Calculated properties

cubic HgCu₃C (space group Pm-3m), (001) in-plane biaxial strain of +1.2% / DFT (PBE) (remark: without LO-TO splitting) / highest-frequency Γ mode without LO–TO splitting: 581 1/cm
InScO3 (space group R3c) / DFT (PBE) / computed direct band gap: 2.722 eV
PdCoSi4 (space group P4/mmm), +2.25% biaxial strain in the (001) plane / DFT-LDA / density of states N(E) averaged over approximately EF ± 0.2 eV: 0.210 states/eV per atom
tetragonal BeLiAs (space group P4/nmm), uniaxial [100] strain of +2% / PET-OMat-S (machine-learned potential) / elastic strain energy: 2.546 meV/atom / uniaxial normal stress (compression negative): 2.701 GPa
tetragonal ZnCdMg₆O₈ (space group P4/mmm), (001) in-plane biaxial strain of +0.75% / HSE06@PBE / computed direct band gap: 4.406 eV
orthorhombic WTa (space group Cmmm) / PET-OMAD-S (machine-learned potential) / V/N: 16.5 Å³/atom
Sr2EuIn7 (space group Cmcm) / PBE+U / E_f: -0.40 eV atom⁻¹
hexagonal InTe (space group P6₃/mmc) / DFT-LDA / computed direct band gap: 0.286 eV [experiment: InTe (P63/mmc): band gap 2.1 eV (film, 1 layer, scanning tunnelling spectroscopy)]
Ti2WMoSi4 (space group Pmm2), +3% biaxial strain in the (001) plane / DFT (PBEsol) / computed bandgap energy: 0.00 eV
monoclinic ZrCl₄ (space group P2/c), 8 GPa / PBE+D3(BJ) / V/N: 21.2 Å³/atom [experiment: ZrCl4 (P2/c) at ambient pressure: volume 27.82 Å³/atom (diffraction)]
ZnSiPAs (space group R3m) / DFT (PBE) / density: 3.947 g cm⁻³ / average distance from each atom to its closest neighbor: 2.352 Å / unit-cell parameter a: 3.898 Å / cell length c: 19.12 Å / Si-site bond length averaged over the 4 nearest neighbours: 2.390 Å
monoclinic Zr₂Se₃S (space group Cm), in the Sn₂Se₃S lattice / PBE+D3(BJ) / average distance from each atom to its closest neighbor: 2.636 Å / Zr-site bond length averaged over the 6 nearest neighbours: 2.672 Å
hexagonal MnTe (space group P6₃/mmc), 1 GPa / vdW-DF / mean Fermi velocity ⟨vF⟩: 3.078 10⁵ m/s / largest local magnetic moment (spin contribution): 3.959 μB [experiment: MnTe (NiAs type, P63/mmc) at ambient pressure: ordered moment 5 μB (for Mn)]
tetragonal SnPbCs₂Br₆ (space group P4/mmm) / MS2 (remark: doubtful: it includes the strain energy of another functional's geometry) / E_f: -1.36 eV atom⁻¹
trigonal AlNiTlF₆ (space group P-31c) / PBE+U / E_f: -2.81 eV atom⁻¹
trigonal Zn₄S₂SeTe (space group P3m1) / MACE-MPA-0 (machine-learned potential) / E_f: -0.66 eV atom⁻¹